Calculated properties

Formula & Space group & Case & Functional & Remark & Result & experiment \\
\hline
Cu & - & (110) surface slab, around 9 Å in thickness & optB88-vdW & - & DOS within ~0.2 eV of E$_{F}$ 0.282 states/eV per atom & - \\
CoCuInSb & Pmn2$_{1}$, #31 & Hg atom occupying an In lattice site, substitution level 1/8 & r²SCAN & doubtful: it includes the strain energy of another functional's geometry & substitutional energy 0.74 eV & - \\
W3MoSe3S3Te2 & Pm & - & r2SCAN+D3(BJ) & - & mean S–neighbor distance (3 nearest neighbors) 2.419 angstrom; mean Se–neighbor distance (3 nearest neighbors) 2.531 angstrom & - \\
3R-WS2 & R3m & sheet, 1 layer & LDA & - & electron affinity 3.84 eV & - \\
In3GaSe3S & - & Pb substituting for In (next to 1 In and 3 Se) in a sheet, 16.7% Pb & GGA-PBEsol & doubtful & work function φ 4.61 eV & - \\
Au$_{4}$GeKSn & Ima2, #46 & - & GGA-PBE & - & formation enthalpy -0.18 eV atom⁻¹ & - \\
CoNiSi$_{4}$ & P4/mmm, #123 & - & revPBE & - & DOS within ~0.4 eV of E$_{F}$ 0.192 states/eV per atom & - \\
GeO$_{4}$Si & P2$_{1}$, #4 & (001) surface plane, d$_{slab}$ = 21.4 Å & PBE0@PBE & - & theoretical lowest direct bandgap 5.247 eV & - \\
AsIn & Pa$\bar{3}$, #205 & (001) surface plane, d$_{slab}$ = 11.1 Å & WC & - & electron affinity 4.29 eV & AsIn (cubic, F-43m): electron affinity 4.9 eV \\
Hf3TiC4 & R-3m & (11-20) surface, 4.8 Å film & LDA & - & work function φ 3.99 eV & - \\
S$_{2}$Ti & P6$_{3}$/mmc, #194 & 2D form, 1L & PBE+D3(BJ) & - & E$_{vac}$ − E$_{VBM}$ 6.77 eV & - \\
orthorhombic MgSiN2 & Pna21 & (010) surface, 13.0 Å film & HSE & - & theoretical E$_{g}$ 4.21 eV & bulk MgSiN2 (wurtzite-type superstructure, orthorhombic, Pna21): band gap 5.6 eV (powder, X-ray absorption and emission spectroscopy) \\
HfZrS4 & P-3m1 & neutral S interstitial, 36-atom cell, from the pure elements & LDA & doubtful: it includes the strain energy of another functional's geometry & ΔE$_{f}$ 0.83 eV & - \\
Ir$_{2}$O$_{8}$RuW & Pmmm, #47 & neutral O vacancy (next to 2 Ir and 1 Ru), supercell of 24 atoms & GGA-PBE & - & DOS within ~0.4 eV of E$_{F}$ 0.507 states/eV per atom & - \\
1T-NiTe2 & P-3m1 & (10-10) surface, 16.6 Å film & GGA-PBEsol & - & work function φ 4.77 eV & NiTe2 (P-3m1): work function 4.5 eV (single crystal, (0001) face, 300 K, low-energy cutoff in two-photon photoemission) \\
hercynite (Al$_{2}$FeO$_{4}$) & - & - & GGA-PBE & doubtful: the average over energy may be far from the value at the Fermi level itself, and can even change the other way & DOS within ~0.4 eV of E$_{F}$ 0.395 states/eV per atom & - \\
Al5P2As3 & I-4m2 & (100) surface, 7.9 Å film & r2SCAN+rVV10 & - & E$_{vac}$ − E$_{VBM}$ 5.77 eV & - \\
InN$_{2}$Sc & P3m1, #156 & (11$\bar{2}$0) surface plane, d$_{slab}$ = 5.3 Å & r2SCAN+D3(BJ)-ATM & - & electron affinity 3.35 eV & - \\
SnO2 & - & (110) film, about 7 Å thick, with Zr for the outermost Sn & GGA-PBE & - & theoretical E$_{g}$ 1.86 eV & - \\
C$_{2}$Si$_{2}$Sn & Cm, #8 & - & r²SCAN & - & volume 14.4 Å3/atom & - \\
GaTe & - & sheet & PBE+D3(BJ) & - & electron affinity 3.77 eV & - \\
AlAuCu$_{2}$ & Pmmm, #47 & - & vdW-DF2 & doubtful: it relaxed to a cell whose proportions differ from the given one's by over 8%; without LO-TO splitting & top zone-centre optical mode 247 cm⁻¹ & - \\
Co$_{8}$Mo$_{3}$Nb & P$\bar{4}$m2, #115 & - & MACE-MPA-0 (machine-learned potential) & - & volume 12.2 Å3/atom & - \\
TaZr & Cmmm, #65 & (010) surface plane, d$_{slab}$ = 9.5 Å & GGA-PBEsol & doubtful & D(E$_{F}$) 1.504 states/eV per atom & - \\
BiSb$_{3}$Te$_{6}$ & P1, #1 & I atom occupying a Te lattice site (site 3 of 6), substitution level 1/18 & r2SCAN+D3(BJ) & - & substitutional energy 0.07 eV & - \\
Re3Te2Se2Br & P-1 & - & PBE+D3(BJ) & - & formation enthalpy -0.30 eV atom⁻¹ & - \\
AuNaO$_{2}$ & C2/m, #12 & (100) surface plane, d$_{slab}$ = 11.9 Å & LDA & doubtful: it includes the strain energy of another functional's geometry & specific surface energy 0.35 J/m^2 & - \\
NNaSn & P6$_{3}$mc, #186 & (11$\bar{2}$0) surface plane, d$_{slab}$ = 5.0 Å & HSE06@PBE & - & theoretical E$_{g}$ 1.37 eV & - \\
In$_{2}$SeTe & P6$_{3}$mc, #186 & Pb atom occupying an In lattice site (next to 1 In and 3 Te), substitution level 1/16 & LDA & doubtful: it includes the strain energy of another functional's geometry & substitutional energy 0.99 eV & - \\
IrRu & P4/mmm, #123 & (110) surface plane, d$_{slab}$ = 7.7 Å & WC & - & DOS within ~0.2 eV of E$_{F}$ 1.288 states/eV per atom & - \\
rock-salt InP & Fm-3m & (110) surface, 7.8 Å film & GGA-PBEsol & - & work function φ 4.90 eV & InP (F-43m): work function 4.45 eV (single crystal, (110) face, n-type surface) \\
AgCuS2 & P21/c & (010) surface, 7.2 Å film & PBE+D3(BJ) & doubtful: it includes the strain energy of another functional's geometry & specific surface energy 0.75 J/m^2 & - \\